{"formula": "β-cristobalite SiO₂", "sg": "Fd3̄m, #227", "case": "+1% biaxial strain in the (111) plane, other dimensions held", "xc": "non-SCC DFTB (tight binding)", "minimum optical phonon frequency ω_min at the Γ point (imaginary modes negative) [1/cm]": -56.98}
{"formula": "Li2Co3TaO8", "sg": "R-3m", "xc": "GGA-PBEsol", "m_h* (harmonic average over directions) [mₑ]": 2.684}
{"formula": "GeBi₂SeTe₃", "sg": "Imm2, #44", "xc": "PET-OMAD-S (machine-learned potential)", "remark": "without LO-TO splitting", "highest Γ-point phonon frequency [1/cm]": 202}
{"formula": "NbV4Si3", "sg": "I4/mcm", "xc": "GGA-PBEsol", "volume per atom [A^3/atom]": 13.4}
{"formula": "Fe9PtPdNi", "sg": "Amm2", "xc": "GGA-PBEsol", "volume per atom [A^3/atom]": 11.9}
{"formula": "hcp Re", "case": "at 5 GPa", "xc": "EAM (force field)", "volume per atom [A^3/atom]": 14.5, "experiment": "Re (P63/mmc) at ambient pressure: volume = 14.71 Å³/atom (diffraction)"}
{"formula": "Ti₆CN₅", "sg": "P2/m, #10", "xc": "GFN1-xTB (tight binding)", "minimum optical phonon frequency ω_min at the Γ point (imaginary modes negative) [1/cm]": 125.5}
{"formula": "Sc₂InGaO₆", "sg": "R3, #146", "case": "+3% shear strain between [0001] and [11-20]", "xc": "GGA-PBEsol", "energy relative to the unstrained structure [meV/atom]": 2.445, "σ_shear [GPa]": 2.307}
{"formula": "SrCaHf₂O₆", "sg": "I4̄2m, #121", "xc": "SevenNet-l3i5 (machine-learned potential)", "volume per atom [A^3/atom]": 13.5}
{"formula": "FeCuSi4", "sg": "R-3m", "xc": "GGA-PBE", "theoretical density [g/cm³]": 4.671, "mean nearest-neighbour (NN) spacing [Å]": 2.314, "unit-cell parameter a [Å]": 3.864, "lattice parameter c [Å]": 19.12, "average Cu-site bond length (8 nearest neighbors) [Å]": 2.435}
{"formula": "In2Te3", "case": "sheet", "xc": "PBEsol+D3(BJ)", "calculated band gap E_g [eV]": 0.00}
{"formula": "In5GaSb3As3", "sg": "Cm", "xc": "PET-MAD-S 1.6 (machine-learned potential)", "minimum optical phonon frequency ω_min at the Γ point (imaginary modes negative) [1/cm]": 36.93}
{"formula": "SrZnAsF", "sg": "P4/nmm, #129", "xc": "GGA-PBEsol", "conduction-band effective mass [mₑ]": 0.22}
{"formula": "SnAlS2F", "sg": "P4/mmm", "xc": "LDA", "volume per atom [A^3/atom]": 16.5}
{"formula": "Pb₂ZrSnO₆", "sg": "Cm, #8", "xc": "GGA-PBE", "static k value": 60.5}
{"formula": "cubic BaTiO₃", "sg": "Pm3̄m, #221", "case": "+2% biaxial strain in the (001) plane", "xc": "B3LYP", "calculated band gap E_g [eV]": 3.19, "experiment": "unstrained BaTiO3 (Pm-3m): band gap = 3.41 eV (thermal gap from high-temperature equilibrium conductivity (above 600 C), conductivity minimum vs PO2)"}